DFT results

| Formula | Symmetry | Functional | G (polycrystalline average) [GPa] | Aggregate Young's modulus [GPa] | Isotropic Poisson's ratio | Elastic modulus C$_{11}$ [GPa] | Elastic modulus C$_{12}$ [GPa] | Elastic modulus C$_{13}$ [GPa] | experimental value |
|---|---|---|---|---|---|---|---|---|---|
| delafossite copper(I) chromite | - | PBE0 | 61.1 | 164 | 0.342 | 254 | 79.7 | 126 | C11 = 242 GPa (experimental value quoted from Aktas et al.) |
| skutterudite CeFe4P12 | - | r2SCAN+D4 | 149 | 347 | 0.167 | 385 | 67.9 | 67.9 | - |
| rock-salt lead(II) telluride | Fm$\bar{3}$m | r2SCANh | 27.0 | 66.9 | 0.241 | 117 | 6.1 | 6.1 | shear modulus = 22 GPa (cubic, polycrystal, 293 K), Young's modulus = 58 GPa, Poisson's ratio = 0.26, C11 = 108 GPa (NaCl structure, single crystal, 298 K, ultrasonic), C12 = 7 GPa (single crystal, 300 K) |
| goslarite (ZnSO$_4$·7H$_2$O) | - | BLYP | 10.9 | 27.9 | 0.286 | 35.4 | 16.9 | 15.1 | - |